| Formula | Space group | System | Method | Remark | Result | experiment |
|---|---|---|---|---|---|---|
| rhombohedral CoNi2Al4 | R-3m | (0001) surface, 6.5 Å thick film | SCAN+rVV10 | - | density of electronic states g(E) within roughly 0.2 eV on either side of the Fermi level 0.294 states/eV per atom | - |
| rhombohedral CoNi2Zn | R-3m | - | r²SCAN | - | total magnetic moment per atom 0.74 μ_B/atom | - |
| cubic calcium fluoride | - | - | r²SCAN+rVV10 | - | V/N 13.2 A^3/atom | volume 13.59 Å³/atom (diffraction) |
| monoclinic Cd2Zn2S3Te | Pm | neutral S-site vacancy (V_{S}) (site 1 of 3), periodic cell with 32 atoms | r²SCAN | - | average outward relaxation of the first-neighbor shell around the defect 0.016 Å; maximum displacement of a host atom from its unrelaxed position 0.740 Å | - |
| triclinic K2PbSeTe | P-1 | - | DD-RSH-CAM | - | calculated largest spacing between adjacent energy levels near the Fermi level 2.019 eV; calculated energy of the lowest unoccupied state relative to the highest occupied state 2.019 eV | - |
| SC16 gallium arsenide | - | (001) surface, 6.9 Å thick film | PBEsol | - | surface energy γ 0.39 J m-2 | GaAs (F-43m): surface energy 0.76 J/m² (single crystal, (110) face, double cantilever beam) |
| ScRu3Sn2 | P-3m1 | (10-10) surface, 3.9 Å film | PBEsol | - | surface energy γ 2.04 J m-2 | - |
| monoclinic MgCdSSe | Pm | - | mBEEF | doubtful | hole conductivity effective mass (directional harmonic mean) 0.758 m_0 | - |
| orthorhombic GdSeO3Cl | Pnma | (010) surface, 10.5 Å thick film | HISS | - | calculated energy band gap 6.34 eV | - |
| Co2P2O7 | P21/c | neutral O vacancy (site 3 of 4), 44-atom cell | r²SCAN+rVV10 | not the ground state | calculated largest spacing between adjacent energy levels near the Fermi level 1.290 eV; calculated energy of the lowest unoccupied state relative to the highest occupied state 1.290 eV | - |
| orthorhombic MgScInS4 | Imma | substitutional Sb impurity at the S site (Sb_{S}) (next to 1 In, 2 Mg and 1 Sc), 1/16 substitution | HSE06 | - | calculated energy of the lowest unoccupied state relative to the highest occupied state 0.000 eV | - |
| cubic YAgCuIn | F-43m | (110) surface, 9.5 Å thick film | PET-OMat-S (machine-learned potential) | - | surface energy γ 0.99 J m-2 | - |